Simulation summary

formula; space group; case; measured; functional; remark; volume [Å³ per atom]
tetragonal Ga₃AsBi₂; P4/mmm, no. 123; -; -; PET-OMAD-S (machine-learned potential); -; 23
monoclinic ZrSn₂S₄Se₂; C2/m, no. 12; -; -; r2SCAN+D3(BJ); -; 24
UIrSi; Pnma; -; -; PBEsol; -; 17
orthorhombic WV₂C; Cmcm, no. 63; +2% uniaxial strain along [100]; -; r2SCAN; -; 11
hexagonal Ba₆AlPbSb; P6̄, no. 174; -; -; r2SCAN; -; 44
tetragonal CrCo₂NiN; P4/mmm, no. 123; -; -; SevenNet-l3i5 (machine-learned potential); -; 10
tetragonal Pt₅PbGe; P4/mmm, no. 123; -; -; r2SCAN; -; 17
GaB2As3; P63mc; -0.5% biaxial strain in the (0001) plane; -; r2SCAN; -; 16
hexagonal CoIrSi; P6₃/mmc, no. 194; -; -; r2SCAN; -; 12
tetragonal Sc₄Ru₃Pd; I4/mmm, no. 139; -; -; GAM; -; 17
monoclinic Pt₃Ag₇; C2/m, no. 12; +1.5% biaxial strain in the (001) plane; -; PET-OMAD-S (machine-learned potential); -; 16
monoclinic ordered Y₂Co₂In₀.₅Ga₀.₅; C2, no. 5; no spin; -; LDA; -; 18
tetragonal Ba₄Zr₃S₁₀; I4/mmm, no. 139; -; -; r2SCAN; -; 27
monoclinic La₂Sc₄As₂S; Cm, no. 8; -; -; PET-OMat-S (machine-learned potential); -; 24
rhombohedral Mg₂YTaO₆; R3, no. 146; -; -; MACE-MPA-0 (machine-learned potential); -; 12
monoclinic Cd₆S₄SeTe; Cm, no. 8; -; -; PBEsol; -; 27
tetragonal Gd₂MoO₆; I4̄2m, no. 121; -; -; CHGNet 0.3.0 (machine-learned potential); -; 15
hexagonal SrIr₃In₂; P6/mmm, no. 191; -; -; SevenNet-0 (machine-learned potential); -; 21
ZrCoNiZn; F222; -3% biaxial strain in the (110) plane; -; PBEsol; doubtful: it relaxed to a cell whose proportions differ from the given one's by over 8%; 13
tetragonal YTi₂N₃; I4/mmm, no. 139; -; -; PBEsol; -; 11
orthorhombic Cu₂ZnGeSe₄; Aem2, no. 39; -; Cu2ZnGeSe4 (I-42m): volume 21.73 Å³/atom (diffraction); PET-MAD-S 1.6 (machine-learned potential); -; 22
BaHgAsF; P4/nmm; at 4.5 GPa; -; r2SCAN; -; 22
rhombohedral ordered Hf₀.₇₅Ti₀.₂₅Se₂; R3̄m, no. 166; at 6 GPa; -; r2SCAN+D3(BJ); -; 22
orthorhombic ordered Cd₀.₂₅Hg₀.₇₅S; Fmm2, no. 42; -; -; Stillinger-Weber (force field); -; 25